PW91 run on BaTiO3 (space group Amm2) finished: calculated largest gap near EF = 2.354 eV, calculated occupied-unoccupied gap = 2.354 eV; vs lab value: BaTiO3 (P4mm): band gap 3.3 eV (n-type)
DFT-PBE run on Zn3MgO4 (space group P3m1), Ga(Zn) (site 1 of 3), 1 in 12 finished: unit-cell parameter a = 3.296 Å, length of lattice vector c = 10.57 Å, average bond length at the dopant site (4 nearest neighbors) = 1.920 Å, change in average atomic volume = 0.703 %
DFT-PBE run on scheelite-type LuVO4 (space group I41/a) finished: calculated minimum direct energy gap = 2.515 eV; vs lab value: LuVO4 (I41/amd): band gap 3.87 eV (luminescence excitation spectra)
HSE06@PBE run on MoWO6 (space group Pmc21), 2D form, 2 layers finished: calculated minimum direct energy gap = 3.314 eV
DFT (LDA) run on Ca2Si2P3Br3 (space group Cm) (remark: doubtful: it includes the strain energy of another functional's geometry) finished: ΔHf = -0.8 eV per atom
DFT-PBE run on PdBeF6 (space group R-3) finished: minimum optical phonon frequency ω_min at the Γ point (imaginary modes negative) = 160.3 1/cm
PBE+D3(BJ) run on CuAgO4 (space group Imma), (110) surface, 6.1 Å film finished: workfunction = 7.0 eV
DFT-PBEsol run on Ti8C5 (space group R-3m), B(C) (site 2 of 3), 1 in 10 finished: DOS near EF (about ±0.4 eV) = 0.543 states/eV per atom
DFT-r2SCAN run on Al12Mo (space group Im-3) finished: DOS near EF (about ±0.4 eV) = 0.312 states/eV per atom
MACE-MPA-0 (machine-learned potential) run on Al2Cd (space group Immm) (remark: doubtful: it relaxed to a cell whose proportions differ from the given one's by over 8%) finished: volume = 19 Å³ per atom
DFT-PBE run on ε-dititanium nitride, (100) surface, 7.4 Å film finished: DOS near EF (about ±0.2 eV) = 1.156 states/eV per atom
PBE+D3 run on CsK3Cl4 (space group Pm-3m), neutral Cl vacancy (next to 6 K), 32-atom cell finished: total magnetization of the cell = 1 Bohr magnetons, largest local spin magnetic moment μ_spin = 0.203 Bohr magnetons
PET-MAD-S 1.6 (machine-learned potential) run on W3NbC4 (space group Pm-3m) finished: volume = 11 Å³ per atom
PBE+D3(BJ) run on InAl3Hg2Te8 (space group C2) (remark: doubtful: it includes the strain energy of another functional's geometry) finished: HgAl2Te4–HgIn2Te4 mixing energy (I-4 endmembers as reference) = 4.244 meV per atom
DFT-PBEsol run on HfSn3O8 (space group C2/m), S substituting for O (site 3 of 3), 1 in 16 (remark: doubtful: it includes the strain energy of another functional's geometry) finished: substitution energy E_sub = 3.8 eV
DFT-r2SCAN run on Al3Ga2P2As3 (space group Imm2), (100) surface, 8.0 Å film finished: electron affinity χ = 4.1 eV
rSCAN run on Al2PAs (space group Pmn21), (100) surface, 5.9 Å film (remark: doubtful: it includes the strain energy of another functional's geometry) finished: E_surf = 1.0 J/m²
PET-OMAD-S (machine-learned potential) run on Al3InC3 (space group P-6m2), P(C) (4-fold site), 1 in 12 finished: substitution energy E_sub = -1.8 eV
PBE+D3(BJ) run on Sn2ZnMgO6 (space group R3) (remark: doubtful: it includes the strain energy of another functional's geometry) finished: ΔHf = -1.9 eV per atom
DFT-r2SCAN run on B1 cesium iodide (remark: doubtful: it includes the strain energy of another functional's geometry) finished: ΔHf = -1.9 eV per atom; vs lab value: CsI (Pm-3m): formation enthalpy -337 kJ/mol (298 K)
PBE+D3 run on thortveitite-type magnesium pyroarsenate (space group C2/m), (110) surface, 5.2 Å film finished: electron affinity χ = 4.1 eV
DFT-PBE run on K2MgZnF6 (space group Fm-3m) finished: average electronic part of the relative permittivity = 2.168, directionally averaged long-wavelength refractive index = 1.473, optical anisotropy Δn (ne − no) = 0.000
r2SCAN+D3(BJ)-ATM run on ZrHf2Se6 (space group R-3), 2D form, 1 layer finished: electron affinity χ = 5.0 eV
PBE+D3(BJ) run on Bi2MnSe2Te2 (space group R-3m), 2D form, 1 layer finished: mean NN distance = 2.895 Å, height difference Δz between the highest and lowest atoms = 10.33 Å, unit-cell parameter a = 4.135 Å